Calculated properties

GFN1-xTB (tight binding) run on orthorhombic Al2Ga2AsP3 (space group Fmm2, orthorhombic) finished: mean atomic volume = 22 Å³ per atom
r2SCAN run on Heusler GaCo2Mn finished: mean atomic volume = 11 Å³ per atom
r2SCAN run on rhombohedral Sb2RuFeO6 (space group R3, rhombohedral) finished: mean atomic volume = 13 Å³ per atom
PBEsol run on monoclinic GeSiN2O (space group Cm, monoclinic) finished: mean atomic volume = 13 Å³ per atom
PBEsol run on cubic Ge5C3 (space group P-43m, cubic) finished: mean atomic volume = 14 Å³ per atom
r2SCAN run on tetragonal VIr3 intermetallic (space group I4/mmm, tetragonal) finished: mean atomic volume = 14 Å³ per atom; vs observed: VIr3 (Pm-3m): volume = 13.83 Å³/atom (diffraction)
PBE run on tetragonal GeSn3O4 (space group P4/mmm, tetragonal) finished: mean atomic volume = 16 Å³ per atom
PBE run on hexagonal La2Pd4Ga3Al3 intermetallic (space group P6/mmm, hexagonal), +2% biaxial strain parallel to (10-10) finished: mean atomic volume = 19 Å³ per atom
r2SCAN run on orthorhombic Ta2NbC3 (tantalum niobium carbide) (space group Immm, orthorhombic) finished: mean atomic volume = 11 Å³ per atom
PBEsol run on trigonal Li2SnO2 (lithium tin oxide) (space group P-3m1, trigonal) finished: mean atomic volume = 11 Å³ per atom
PBEsol run on orthorhombic VNbO4 (vanadium niobium oxide) (space group Cmmm, orthorhombic), under uniaxial strain of -1.2% in the [100] direction finished: mean atomic volume = 11 Å³ per atom
r2SCAN run on orthorhombic Hf2ZrVO8 (hafnium zirconium vanadium oxide) (space group Cmmm, orthorhombic) finished: mean atomic volume = 12 Å³ per atom
BLYP run on SiGe (space group P-3m1), +2.4% biaxial strain in the (11-20) plane finished: mean atomic volume = 24 Å³ per atom
PBEsol run on tetragonal Sr2MnFeO6 (strontium manganese iron oxide) (space group P4/mmm, tetragonal) finished: mean atomic volume = 11 Å³ per atom
PET-OMat-S (machine-learned potential) run on orthorhombic disilicon dinitride oxide (Si2N2O) (space group Cmc2_1, orthorhombic), +2.4% biaxial strain parallel to (001) finished: mean atomic volume = 13 Å³ per atom; vs observed: unstrained Si2N2O (Cmc21): volume = 11.76 Å³/atom (diffraction)
LDA run on anatase hafnium oxide finished: mean atomic volume = 13 Å³ per atom; vs observed: HfO2 (P21/c): volume = 11.53 Å³/atom (diffraction)
PET-MAD-S 1.6 (machine-learned potential) run on InAl3N4 (space group P3m1), +1% biaxial strain in the (0001) plane finished: mean atomic volume = 12 Å³ per atom
PBEsol run on hexagonal Ta2CO (space group P-6m2, hexagonal) finished: mean atomic volume = 11 Å³ per atom
PBE run on rhombohedral PdAu intermetallic (space group R-3m, rhombohedral) finished: mean atomic volume = 17 Å³ per atom
PBE run on tetragonal HZO (HfZrO4) (space group P-4m2, tetragonal), under uniaxial strain of +2% in the [100] direction finished: mean atomic volume = 11 Å³ per atom
MACE-MPA-0 (machine-learned potential) run on vacancy-ordered double perovskite Rb2TiCl6 (space group Fm-3m) finished: mean atomic volume = 30 Å³ per atom; vs observed: volume = 27.13 Å³/atom (diffraction)
r2SCAN run on Cr (space group Im-3m) (remark: doubtful) finished: mean atomic volume = 11 Å³ per atom; vs observed: volume = 11.99 Å³/atom (diffraction)
PW91 run on rock salt silver bromide, -0.5% biaxial strain parallel to (111) finished: mean atomic volume = 25 Å³ per atom; vs observed: unstrained AgBr (Fm-3m): volume = 24.07 Å³/atom (diffraction)
PBEsol run on tetragonal HfTiVN3 (hafnium titanium vanadium nitride) (space group I4mm, tetragonal), +1.2% biaxial strain parallel to (001) finished: mean atomic volume = 10 Å³ per atom